{"compound": "triclinic C9H11NO3", "space_group": "P1", "method": "HSE06+D3(BJ)", "volume per atom [Å^3/atom]": 9.2, "experiment": "volume = 9.32 Å³/atom (173 K, diffraction)"}